First-principles data

Au (Fm-3m) was studied in LDA, where its bulk elastic modulus equals 197 GPa. In experiments on Au (Fm-3m), the bulk modulus is 173 GPa.

CHfN2Nb2 (#164) was studied in PET-OMat-S (machine-learned potential), where its bulk elastic modulus equals 233 GPa.

Within SevenNet-l3i5 (machine-learned potential), CdIn2GeO6 (P-6m2) is found to have a bulk elastic modulus of 104 GPa.

C2NbV (#123) was studied in GGA-PBEsol, where its bulk elastic modulus equals 319 GPa.

Within PET-MAD-S 1.6 (machine-learned potential), As2CdSn2 (#166) is found to have a bulk elastic modulus of 49 GPa.

Within GGA-PBE, Li2Mg (#63) (using the Li2In cell parameters) is found to have a bulk elastic modulus of 28 GPa.

Co5CuRuTa (#25) was studied in MACE-MPA-0 (machine-learned potential), where its bulk elastic modulus equals 196 GPa.

Al2GaInS6 (#6) was studied in MACE-MPA-0 (machine-learned potential), where its bulk elastic modulus equals 29 GPa.